TiMoN (Imma) by DFT-PBE (remark: doubtful: the average over energy may be far from the value at the Fermi level itself, and can even change the other way) => D(E) averaged from about 0.4 eV below to about 0.4 eV above E_F 0.594 states/eV per atom
TaMo (R3̄m), +4.5% (0001) biaxial strain, out-of-plane dimension fixed by LAK => D(E) averaged from about 0.2 eV below to about 0.2 eV above E_F 0.890 states/eV per atom
trigonal Te (P3221), +0.8% uniaxial strain along [11-20] by WC => cell volume per atom 31.9 Å3/atom; vs lab value: unstrained Te (P3121): volume = 33.99 Å³/atom (diffraction)
stannous oxide, free-standing 2D crystal by DFT-PBEsol => electron affinity (EA) 3.01 eV